First-principles data

ScInN2 (scandium indium nitride) (space group R-3m), (10-10) in-plane biaxial strain of +1%; GGA-PBEsol; volume: 12.0 Å³/atom
sodium lanthanum titanate (NaLaTi2O6) (space group P4/mmm); GGA-PBEsol; volume: 11.6 Å³/atom
WVO4 (tungsten vanadium oxide) (space group P-6m2); PBE+D3(BJ); volume: 11.0 Å³/atom
Cr8Fe15C6 (chromium iron carbide) (space group Fm-3m); GGA-PBE; volume: 9.8 Å³/atom
Cd4SSe2Te (space group P3m1), (0001) in-plane biaxial strain of -1%; PET-OMat-S (machine-learned potential); volume: 30.1 Å³/atom
Cd2Sc2O5 (cadmium scandium oxide) (space group P-3m1), external pressure of 4 GPa; vdW-DF2; volume: 13.3 Å³/atom
tetragonal LiYO2; GGA-PBEsol; volume: 12.5 Å³/atom [lab value: LiYO2 (P21/c): volume 12.87 Å³/atom (diffraction)]
CoCrTe4 (cobalt chromium telluride) (space group P21/c); GGA-PBEsol (remark: doubtful); volume: 21.1 Å³/atom
Mg4Zn4S5Se3 (space group R3m), (0001) in-plane biaxial strain of -3%; SevenNet-0 (machine-learned potential); volume: 22.1 Å³/atom
VBGe2 (space group R3m); GGA-PBE; volume: 17.4 Å³/atom
Zn4SO7 (space group F-43m); PET-MAD-S 1.6 (machine-learned potential); volume: 11.5 Å³/atom
W2Mo2Se3Te5 (space group Pm), uniaxial strain ε = +1% along [010]; PBE+D3(BJ); volume: 22.7 Å³/atom
Ge3Si (space group P-6m2), uniaxial strain ε = -2% along [0001]; GGA-PBEsol; volume: 21.9 Å³/atom
NaYbSe2 (sodium ytterbium selenide) (space group R-3m); GGA-PBE; volume: 25.2 Å³/atom [lab value: volume 24.67 Å³/atom (298 K, diffraction)]
Cd5SeTe4 (space group R3m); r²SCAN; volume: 33.9 Å³/atom
MgNiO2 (magnesium nickel oxide) (space group P3m1); SevenNet-0 (machine-learned potential); volume: 9.5 Å³/atom
La2AgGaSb4 (lanthanum silver gallium antimonide) (space group P-4m2); LAK; volume: 29.1 Å³/atom
YSc2AlN4 (space group P2/m), -4.5% uniaxial strain along [010]; PET-OMAD-S (machine-learned potential); volume: 11.1 Å³/atom
SrAl2ZrO6 (strontium aluminum zirconium oxide) (space group P4/mmm); r²SCAN; volume: 10.0 Å³/atom
PtPdSi2 (platinum palladium silicide) (space group Pmn21), (001) in-plane biaxial strain of +1.6%; PET-OMat-S (machine-learned potential); volume: 15.5 Å³/atom
CoNi4Si10 (cobalt nickel silicide) (space group Immm), (100) in-plane biaxial strain of -2%; PET-OMat-S (machine-learned potential); volume: 12.9 Å³/atom
Hg6SeS2Te3 (space group P31m), -0.75% biaxial strain in the (10-10) plane; PET-OMAD-S+D3(BJ) (machine-learned potential); volume: 29.2 Å³/atom
bcc titanium; r²SCAN; volume: 17.2 Å³/atom [lab value: volume 17.68 Å³/atom (298 K, diffraction)]
Pb2SnTiO6 (lead tin titanium oxide) (space group P4/mmm); GGA-PBEsol; volume: 12.8 Å³/atom
ZrNb4VN6 (zirconium niobium vanadium nitride) (space group P3m1); GGA-PBEsol; volume: 10.4 Å³/atom
Ta2NbVSi4 (space group Pmmm); GGA-PBE; volume: 15.2 Å³/atom
HfWO4 (space group I-4m2); CHGNet 0.3.0 (machine-learned potential) (remark: doubtful: it relaxed to a cell whose proportions differ from the given one's by over 8%); volume: 14.1 Å³/atom
alpha-zirconium monosilicide; vdW-DF-cx; volume: 17.5 Å³/atom [lab value: volume 17.41 Å³/atom (diffraction)]
lithium hexafluoromanganate(IV) (Li2MnF6) (space group P42/mnm), (001) in-plane biaxial strain of -1.6%; MACE-MPA-0 (machine-learned potential); volume: 10.7 Å³/atom [lab value: unstrained Li2MnF6 (P-3m1): volume 10.44 Å³/atom (diffraction)]
cadmium fluoride (CdF2) (space group P42/mnm); GGA-PBEsol; volume: 15.3 Å³/atom [lab value: CdF2 (Fm-3m): volume 13.03 Å³/atom (diffraction)]
intermetallic Ni3Pd3Sn2 (space group Pmm2); GGA-PBE; volume: 15.2 Å³/atom
Au3In3N2P2 (space group P4mm); PET-MAD-S 1.6 (machine-learned potential); volume: 19.3 Å³/atom